Computed values

When Pd4S [I4/mmm] is calculated with DFT-r2SCAN, the average volume per atom is 16 Å3/atom.

We ran r2SCAN+rVV10 on GdIn17SiSe8S9 [R3m] and found that its average volume per atom is 31 Å3/atom.

When CaTa8O18F6 [Pmmm] is calculated with DFT-r2SCAN, the average volume per atom is 14 Å3/atom.

We ran DFT-r2SCAN on LiHfRh4Ga2 [P4/mmm] and found that its average volume per atom is 14 Å3/atom.

When W5ReC6 [P-62m] is calculated with DFT-r2SCAN, the average volume per atom is 10 Å3/atom.

We ran DFT-r2SCAN on Fe8Co16BeSn7 [Fm-3m] and found that its average volume per atom is 13 Å3/atom.

When DyRuSiB [P212121] is calculated with DFT-r2SCAN, the average volume per atom is 15 Å3/atom.

When 2H-LaBr2 is calculated with r2SCAN+D4, the average volume per atom is 34 Å3/atom. Experiment gives it a volume of 33.71 Å³/atom (diffraction).

We ran DFT-r2SCAN on RaCa2La9Cu6N12 [Amm2] and found that its average volume per atom is 18 Å3/atom.

When LiMgCu4 [F-43m] is calculated with DFT-PBEsol, the average volume per atom is 14 Å3/atom.

We ran DFT-r2SCAN on Si15O8N14 [Pc] and found that its average volume per atom is 12 Å3/atom.

We ran r2SCAN+rVV10 on Be2HfZrTe2 [Amm2] and found that its average volume per atom is 20 Å3/atom.

We ran DFT-r2SCAN on TiPtSi [F-43m] and found that its average volume per atom is 17 Å3/atom.

We ran r2SCANh on Tl4Sr8PdNb10WO40 [Pm] and found that its average volume per atom is 14 Å3/atom.

We ran DFT-r2SCAN on Sr12GeAs3N4 [P21/m] and found that its average volume per atom is 27 Å3/atom.

When Ho2ScHfRe6Os2 [P3m1] is calculated with DFT-r2SCAN, the average volume per atom is 18 Å3/atom.

When In4AlAs5 [R3m] is calculated with r2SCAN+rVV10, the average volume per atom is 27 Å3/atom.

When Na2Mo3Te4 [P-1] is calculated with r2SCAN+rVV10, the average volume per atom is 25 Å3/atom.

When Ca6SiO8 [Fm-3m] is calculated with DFT-r2SCAN, the average volume per atom is 14 Å3/atom.

We ran DFT-r2SCAN on rock-salt AgF [Fm-3m] and found that its average volume per atom is 15 Å3/atom. Experimentally, it has a volume of 14.89 Å³/atom (diffraction).

When S4O11 [P1] is calculated with HSEsol, the average volume per atom is 17 Å3/atom.

When LiTiAl6 [P4/mmm] is calculated with DFT-r2SCAN, the average volume per atom is 16 Å3/atom.

When IrSn2Te [P-3m1] is calculated with r2SCAN+rVV10, the average volume per atom is 25 Å3/atom.

When Au2Al3Pb [R-3m] is calculated with DFT-r2SCAN, the average volume per atom is 21 Å3/atom.